We ran hybrid DFT (HSE06) on In2Al2NAs3 in Pmm2 (+2% uniaxial strain along [001]) and found that its density of states within about 0.2 eV of the Fermi level is 0.015 states/eV per atom. We ran rev-vdW-DF2 on Sb8S9 in R-3m and found that its volume is 25 Å³ per atom. We ran PET-OMat-S (machine-learned potential) on NiAu5Ga2Bi2 in P3m1 (remark: doubtful: it relaxed to a cell whose proportions differ from the given one's by over 8%) and found that its lowest optical phonon at the zone centre (negative if imaginary) is 14.50 cm⁻¹. When ordered Cd0.5Zn0.5Se in P3m1 is calculated with DFT (r2SCAN), the theoretical band gap is 1.2 eV. When Cd0.5Zn0.5Se (alloy, F-43m) is measured, the band gap is 2.1 eV (experimental value quoted from Adachi's 2009 compilation). When ZrAgSb in Pnma is calculated with DFT (r2SCAN) (remark: without LO-TO splitting), the highest zone-center phonon frequency is 190 cm⁻¹. We ran SG4 on CuAuNiSn2 in P3m1 and found that its density of states within about 0.2 eV of the Fermi level is 0.329 states/eV per atom. When Hf8V in I4/mmm is calculated with PET-OMat-S (machine-learned potential) (remark: without LO-TO splitting), the highest zone-center phonon frequency is 165 cm⁻¹. We ran PET-OMAD-S (machine-learned potential) on Ba2CuP2 in Cmc21 (+1.5% shear strain between [100] and [001]) and found that its energy relative to the unstrained cell is 0.106 meV/atom and its shear stress is 0.167 GPa. We ran M06-SX on ordered Cd0.25Hg0.25Zn0.5Se0.125S0.875 in Pm (+1.5% shear strain between [010] and [001]) and found that its theoretical smallest direct gap is 1.845 eV. We ran hybrid DFT (HSE06) on Pt2NiCu9 in Cmmm (+4.5% biaxial strain in the (001) plane, other dimensions held) and found that its density of states within about 0.4 eV of the Fermi level is 0.299 states/eV per atom. When RbKNaSb in P63mc is calculated with DFT (r2SCAN), the mean electron effective mass is 0.16 electron masses. When FeMoSe4 in P2/c is calculated with DFT (r2SCAN), the volume is 18 Å³ per atom. We ran DFT (PBEsol) on YSn2 in P6/mmm and found that its volume is 26 Å³ per atom. We ran r2SCAN+D3(BJ) on CN6O in Pnma (at 3 GPa) and found that its onset of strong absorption (10 per μm) is 3.876 eV, its reflectance at 589 nm is 12.92 %, its refractive index at 589 nm is 2.122, its extinction coefficient at 589 nm is 0.000, its refractive index at 193 nm is 2.008 and its extinction coefficient at 193 nm is 0.552. When GeSi5 in P-3m1 (+2% uniaxial strain along [0001], other dimensions held) is calculated with GLLB-SC, the mean electron effective mass is 0.28 electron masses. We ran mBEEF on ZrMoSi2C4 in P3m1 (P3m1 order with 30% unlike pairs) (remark: doubtful: it includes the strain energy of another functional's geometry) and found that its energy relative to the P3m1 order with 40% unlike pairs is -45.51 meV/atom.